DFT results

| crystal | space group | case | functional | remark | result | measured |
|---|---|---|---|---|---|---|
| Ca2Nb2O7 | C2/m | +1% biaxial strain in the (001) plane | MACE-MPA-0 (machine-learned potential) | - | cell volume per atom 16.8 Å3/atom | unstrained Ca2Nb2O7 (Pna21): volume 12.73 Å³/atom (293 K, diffraction) |
| tetragonal SrHg4Ge3 | P4/mmm | - | r2SCAN meta-GGA | - | E_f -0.09 eV atom⁻¹ | - |
| trigonal In2Ga2N3As | P3m1 | +0.8% strain applied along the [0001] axis | DFT (PBEsol) | - | density of states within about 0.2 eV of the Fermi energy 0.098 states/eV per atom; strain energy per atom 0.494 meV/atom; uniaxial stress σ (positive in tension) 1.317 GPa | - |
| HfTiCo2B6 | C2/m | at 5 GPa | r2SCAN meta-GGA | - | distance from Co to its farthest first-shell neighbor 2.258 Å; volume strain εV -1.772 % | - |
| trigonal In5Ga2AlN8 | P3m1 | applied [1-100]–[11-20] shear of +2.25% | HSE06 hybrid DFT | - | calculated Eg^dir 1.228 eV; strain energy per atom 1.586 meV/atom; shear stress τ 1.631 GPa | - |
| cubic Zr2Mn6B | Fm-3m | 120° magnetically ordered state | DFT (PBEsol) | - | largest atomic spin magnetic moment 1.238 μ_B; energy difference ΔE with respect to the FM-initialised solution 82.10 meV per Mn atom; density of states within about 0.2 eV of the Fermi energy 1.653 states/eV per atom | - |
| CoNiCu5 | Cm | - | DFT (PBEsol) | - | cell volume per atom 11.0 Å3/atom | - |
| trigonal PbGe3C2 | P3m1 | biaxially strained by -2.25% in the (11-20) plane | DFT (PBEsol) | - | cell volume per atom 17.2 Å3/atom | - |
| cubic MnCo7 | Fm-3m | - | SevenNet-l3i5 (machine-learned potential) | without LO-TO splitting | maximum zone-center phonon frequency (no LO-TO splitting) 306 cm^-1 | - |
| CrNb9 | P4/mmm | - | DFT (PBEsol) | - | cell volume per atom 16.8 Å3/atom | - |
| NbWMoTe6 | P3m1 | - | r2SCAN+rVV10 | - | calculated density 8.011 g/cm^3; average nearest-neighbor distance 2.748 Å; unit cell dimension a 3.595 Å; c-axis lattice parameter 21.08 Å; avg. NN distance at the Te site (3 neighbors) 2.748 Å | - |
| orthorhombic CsAuHgO2 | Cmme | - | GW (G0W0 from HSE06) | - | calculated band gap 2.59 eV | - |
| monoclinic XeC2O4F2 | C2/m | at 6 GPa | rVV10 | - | unit cell dimension a 5.920 Å; cell parameter along the b axis 9.199 Å; c-axis lattice parameter 4.420 Å; calculated density 3.565 g/cm^3; average nearest-neighbor distance 1.462 Å; distance from oxygen to the closest atom in its first coordination shell 1.170 Å | - |
| trigonal Ag8Cu | P-3m1 | - | SevenNet-l3i5 (machine-learned potential) | - | bulk modulus 96 GPa | - |
| trigonal W3NbAl2N2 | P3m1 | with the lattice vectors of Ti3NbAl2N2 | DFT-LDA | - | density of states within about 0.2 eV of the Fermi energy 0.809 states/eV per atom | - |
| monoclinic HfNb4 | C2/m | with the lattice vectors of TiNb4 | r2SCAN meta-GGA | - | bulk modulus 188 GPa | - |